LDA (VWN) predicts that TiAl3-type VPt<sub>3</sub> has a magnetic moment of 0.0 μB per atom. Experiment gives it a saturation moment per atom of 0.025 μB (4.2 K, high-field magnetization to 150 kOe). r2SCAN+rVV10 gives the Pb<sub>Ti</sub> defect in tetragonal SrTiO<sub>3</sub> (I4/mcm) (1 in 8) a substitution energy of 8.4 eV. mBEEF gives Ca substituting for In in In2Ge2O7 (Fd-3m) (1 in 8) a calculated widest gap near the Fermi level of 2.186 eV and a calculated gap between filled and empty levels of 0.000 eV. As measured, undoped In2Ge2O7 (C2/m) has a band gap of 4.43 eV. r²SCAN predicts that Ba<sub>5</sub>As<sub>2</sub>P (Ama2) has a mean distance from P to its 7 nearest neighbours of 3.372 Å. MACE-MPA-0+D3(BJ) (machine-learned potential) predicts that As substituting for O (next to 6 Sr) in BaSr3O4 (Pm-3m) (1 in 16) has a substitution energy of 5.5 eV. r²SCAN gives Ti<sub>6</sub>Pb<sub>2</sub>O (P-3m1) a lattice constant a of 5.982 Å, a lattice constant c of 4.818 Å, a density of 7.981 g/cm³, a mean distance to the nearest neighbour of 2.301 Å and a mean distance from Ti to its nearest neighbour of 2.107 Å. r²SCAN gives the neutral V<sub>Au</sub> defect in BaAu<sub>2</sub>O<sub>2</sub> (I4<sub>1</sub>/amd) (30-atom cell, from the pure elements) a formation energy of 0.9 eV. HSE12s gives CrFeSb4 (P2/m) a calculated band gap of 0.0 eV. HSE06 gives the SnGeSiO<sub>6</sub> (11-20) surface (P312) (7.2 Å film) (remark: doubtful: the cells may differ in a second way, such as a distortion that only some of them made, so their differences needn't come from the stated change) a calculated smallest direct gap of 3.747 eV. AM05+U predicts that V substituting for W (7-fold site) in MoW2O8 (Amm2) (1 in 6) has a density of states within about 0.4 eV of the Fermi level of 0.226 states/eV per atom. r²SCAN gives the Pt<sub>Au</sub> defect (site 4 of 4) in Ca<sub>2</sub>Au<sub>8</sub>Sn (P-1) (1 in 24) a density of states within about 0.4 eV of the Fermi level of 0.323 states/eV per atom. PBEsol gives the cubic TiAl<sub>3</sub> (111) surface (9.1 Å film) a work function of 4.4 eV. r²SCAN predicts that the Pt<sub>Pd</sub> defect in YPd<sub>2</sub>Si<sub>2</sub> (I4/mmm) (25% Pt) has a lattice constant a of 4.140 Å, a lattice constant c of 9.912 Å, a mean distance from the doped site to its 4 nearest neighbours of 2.450 Å and a change in volume per atom of 0.122 %. HSE06 gives LaPd<sub>4</sub>AlIn (I-4m2) a density of states within about 0.4 eV of the Fermi level of 0.345 states/eV per atom. SevenNet-0 (machine-learned potential) predicts that the BaMn<sub>2</sub>C<sub>2</sub> (101) surface (I4/mmm) (10.2 Å film) has a surface energy of 1.0 J/m². PBEsol predicts that the Ba<sub>2</sub>PoMnO<sub>6</sub> (110) surface (Fm-3m) (11.6 Å film) (remark: not the ground state) has a magnetic moment of 0.3 μB per atom.